Calculated properties

formula & space group & case & experimental value & method & remark & result \\
\hline
FeSbSe & P21/c & - & - & HSE06 with spin-orbit coupling where it matters, averaged at 300 K, over all directions & - & mean hole mass in HSE06 0.70 mₑ \\
Sr2Pd2Bi3 & Cmcm & - & - & r2SCAN+rVV10 & - & formation energy -0.70 eV/atom \\
Ca8La & I4/mmm & (100) surface & - & DFT-r2SCAN & - & surface energy 0.56 J/m2 \\
Pd5Ga2 & Pnma & spin polarization neglected & Pd5Ga2 (Pnma): volume 14.69 Å³/atom (diffraction) & DFT-r2SCAN & - & volume 14.7 Å³/atom \\
Sc15Mo8ReO48 & Fmm2 & (010) face & - & DFT-r2SCAN & may be polar & surface energy 0.82 J/m2 \\
CeNi2Si3 & I4/mmm & - & - & DFT-PBEsol & - & net magnetic moment 0.00 μB/atom \\
aluminum nitride (AlN) & - & (10-10) face & AlN (P63mc): ionisation energy 9.5 eV (air-exposed epitaxial film, unchanged after sputter and anneal, synchrotron ARUPS) & DFT-r2SCAN & - & ionization energy 5.79 eV \\
GaAlN2 & Pna21 & - & - & DFT-r2SCAN & - & volume 10.9 Å³/atom \\
AgZn2InTe4 & I-42m & Sn_Zn center & - & r2SCAN, against HSE06's band edges & - & defect's donor level, below the conduction-band bottom 0.75 eV; defect's deepest level, from the nearer band edge 0.71 eV \\
Mn6Fe7 & C2/m & - & - & r2SCAN, with faces that a learned potential relaxed and DFT didn't & - & formation energy of a 5 nm particle, from slabs that a learned potential relaxed and DFT didn't 0.338 eV per atom \\
CoIn2 & Fddd & (001) face & - & RPA, on RPBE's structures & - & adsorption energy of CO in the RPA -0.59 eV \\
cubic antiperovskite Ni3CuN & - & (100) face & - & DFT-r2SCAN & - & adsorption energy of H by r2SCAN -0.74 eV \\
InTi4Se8 & R-3m & - & - & r2SCAN+rVV10 & - & shear modulus 27 GPa; Young's modulus 64 GPa \\
Ti2Ge & I4/mcm & (001) surface & - & DFT-r2SCAN & - & work function 4.37 eV \\
CaMg2Cu2 & Cmmm & - & - & DFT-r2SCAN & - & density 3.58 g/cm³; energy above competing phases 41 meV/atom; cohesive energy 2.75 eV/atom; states at Fermi level 0.43 per eV per atom \\
Mg2SnGeP4 & I-4 & elements: Mg and Sn & - & DFT-r2SCAN & - & energy of the cheapest swap of Mg and Sn 0.96 eV \\
Ca3ZnZr4(AsO4)8 & I-42m & - & - & B3LYP & - & formation energy -2.22 eV/atom \\
melilite-type Sr2ZnGe2O7 & - & - & - & r2SCAN+rVV10 & - & net magnetic moment 0.00 μB/atom \\
SrSiTeO6 & P312 & - & - & an estimate of Ce³⁺'s light (r2SCAN+U ΔSCF and a learned potential's force constants, scaled to measurement) & - & estimated energy of Ce³⁺'s 5d-4f emission 3.60 eV \\
Bi8Cd16Sb7AsO48 & R3 & - & - & r2SCANh & - & calculated band gap 3.22 eV \\
polar orthorhombic zirconia & - & Cr_Zr center & - & the study of a defect (r2SCAN, along one configuration coordinate) & - & width of the defect's emission band at half its height, at 300 K 0.72 eV; defect's Huang-Rhys factor 16.8 \\
Sr8Ca15VSb16 & Cm & - & - & HSEsol & - & density 3.92 g/cm³; energy above competing phases 26 meV/atom \\
Rb2TeSe4 & C2/m & - & - & r2SCAN+rVV10 & - & density 4.55 g/cm³; cohesive energy 2.88 eV/atom \\
BaBe(PO4)F & Cc & - & - & G0W0 with the Bethe-Salpeter equation (from r2SCAN) & estimated for the indirect exciton, with the direct one at 8.78 eV & calculated optical gap by G0W0 and the Bethe-Salpeter equation 8.53 eV \\